First-principles data

## lithium niobium oxide (Li$_{7}$NbO$_{6}$) in R3, no. 146
r2SCAN results
shear elastic modulus: 62 GPa
elastic modulus: 156 GPa

## BiAsO4 in I41/a
r2SCAN results
atomic volume: 12.7 Å³/atom
expt.: volume 12.58 Å³/atom (diffraction)

## hafnium molybdenum oxide (Hf$_{2}$MoO$_{6}$) in P$\bar{1}$, no. 2
Boltzmann equation in r²SCAN+U results
r2SCAN+U coherence fraction κ$_{C}$/(κ$_{P}$ + κ$_{C}$) at 300 K: 2 %
mean phonon Γ/ω (r2SCAN+U, 300 K): 1.3 %

## lithium calcium scandium oxide (Li$_{2}$Ca$_{5}$Sc$_{4}$O$_{10}$) in R$\bar{3}$m, no. 166
r2SCAN results
mass density: 3.36 g/cm^3
energy above the convex hull of competing phases: 120 meV/atom
cohesive energy E$_{c}$: 5.73 eV per atom
DOS(E$_{F}$): 0.28 per eV per atom

## CaGdCoNi3 in R3m
r2SCAN results
enthalpy of formation: -0.16 eV per atom

## Ag2CuAsSe4 in I-4
HSE06+D3 results
computed VBM–CBM gap: 0.67 eV

## barium platinum titanium oxide (Ba$_{2}$PtTiO$_{6}$) in Fm$\bar{3}$m, no. 225
r2SCAN results
bulk modulus: 180 GPa

## LiBa2InTe3 in P63mc
HSE06 results
computed VBM–CBM gap: 1.90 eV

## CoTaO₄ in No. 113, (110) slab, spin polarization neglected
r2SCAN results
E$_{vac}$ − E$_{VBM}$: 6.92 eV

## Sc3Ni2In3 in P-62m
r2SCAN results
v$_{F}$ (rms): 4.57 10⁵ m/s
intraband plasma frequency for a-axis polarisation: 2.89 eV
ħω_p,b: 2.89 eV
plasma frequency ω$_{p}$ along c: 5.52 eV

## Cu$_{2}$Ge$_{3}$As$_{2}$Te$_{2}$ in Pc, no. 7
r²SCAN+rVV10 results
magnetic moment per atom: 0.00 μB per atom

## RaNd2BeO5 in I4/mcm
r2SCAN results
mass density: 8.06 g/cm^3
energy above the convex hull of competing phases: 31 meV/atom

## monoclinic CuO, temperature: 300, grain: 50
r²SCAN+U results
four-phonon contribution to the total scattering rate of heat-carrying phonons at 300 K (BTE, r2SCAN+U): 7.9 %
thermal-conductivity-weighted median phonon mean free path Λ$_{50}$ at 300 K (Boltzmann transport, r2SCAN with Hubbard U): 79.4 nm
normalised phonon thermal conductivity κ$_{ph}$/κ$_{ph}$,bulk at grain size d = 50 nm and T = 300 K (r2SCAN+U): 44 %

## KHg2AlTe4 in C2221
r2SCAN results
atomic volume: 34.8 Å³/atom

## intermetallic Nb$_{4}$MoGaAl$_{2}$ in Fmmm, no. 69
r2SCAN results
mass density: 7.36 g/cm^3
energy above the convex hull of competing phases: 54 meV/atom
cohesive energy E$_{c}$: 5.48 eV per atom
DOS(E$_{F}$): 0.63 per eV per atom

## platinum tin oxide (Pt$_{3}$SnO$_{8}$) in Pm, no. 6
HSE06 results
computed VBM–CBM gap: 2.91 eV